Computed values

Ca7BeMn8Te8O48 (P1); r2SCAN+U; formation energy per atom: -2.0 eV per atom
HfSr2GeO6 (I4/m); r2SCAN meta-GGA (remark: without LO-TO splitting); ω_max(Γ): 838 1/cm
Mg2SnO4 (P4122); a hybrid's calculation of manganese's light (HSE06 ΔSCF on r2SCAN+U's structure, scaled to measurement); Mn²⁺ emission energy: 2.41 eV
Ni4DyLa3 (P3m1); r2SCAN meta-GGA; modulus of rigidity (G): 10 GPa; tensile modulus: 28 GPa
InCaN (Cmcm); r2SCAN+rVV10; theoretical electronic band gap: 0.0 eV
Cs4GeTe4 (P-43n); r2SCAN+rVV10; total magnetic moment per atom: 0.0 μB per atom
Co7Ge (Pmm2); r2SCAN meta-GGA; formation energy per atom: 0.0 eV per atom
Ti5Fe2MgLi2N10 (Cm); r2SCAN meta-GGA; volume: 9 Å³/atom
La2N3H3 (Fddd); r2SCAN meta-GGA; formation energy per atom: -1.0 eV per atom
Mn(SO4)2 (manganese disulfate) (P-3); r2SCAN+U+rVV10; formation energy per atom: -1.5 eV per atom
ReW3N8 (P-6m2); r2SCAN meta-GGA; ρ: 12.37 g/cm3; cohesive energy per atom: 6.00 eV per atom; D(E_F): 0.366 per eV per atom
NdBO3 (Pnma), (010) surface, against: SiC; r2SCAN meta-GGA (remark: about 1.6 eV more on a face of like energy; 4f levels left out); electron barrier height from cubic SiC without a hybrid functional: 2.43 eV
K2W4O13 (dipotassium tetratungstate) (P-3); r2SCAN meta-GGA; volume: 14 Å³/atom
Mg3Sr3Sb4 (I-43d); r2SCAN meta-GGA; theoretical electronic band gap: 1.1 eV
Pb4InLaNaK (P4/mmm); r2SCAN meta-GGA; modulus of rigidity (G): 17 GPa; tensile modulus: 44 GPa
ZnGeTe2 (P3m1); r2SCAN meta-GGA; high-frequency dielectric constant ε_∞ (r2SCAN): 16.40
Pt7Ti9N2 (Pm-3m), (110) surface plane; DFT (PBEsol); surface energy σ: 2.4 J m-2
TlPo2 (Pnnm); r2SCAN+rVV10; volume: 38 Å³/atom
MgLi2B4C4 (P2_1/m); r2SCAN+rVV10; formation energy per atom: -0.3 eV per atom
BeGa2SiAs4 (I-4); HSE06 hybrid DFT; formation energy per atom: -0.4 eV per atom
Zn6HgO7 (R3); r2SCAN+rVV10; total magnetic moment per atom: 0.0 μB per atom
CdAl2S4 (cadmium aluminum sulfide) (Pnma); HSE06+D3; theoretical E_g (direct): 3.71 eV; ρ: 3.25 g/cm3; signed distance to the hull of all other phases (positive above): 68 meV per atom [experiment: CdAl2S4 (tetragonal, I-4): band gap 4.2 eV (approximate); CdAl2S4 (thiogallate, I-4): density 3.06 g/cm³]
Al2GaAg2C (P-3m1), (01-15) surface plane; r2SCAN meta-GGA; surface energy σ: 0.9 J m-2
BiAg2BrClF3 (P-1); HSE06 hybrid DFT; formation energy per atom: -1.5 eV per atom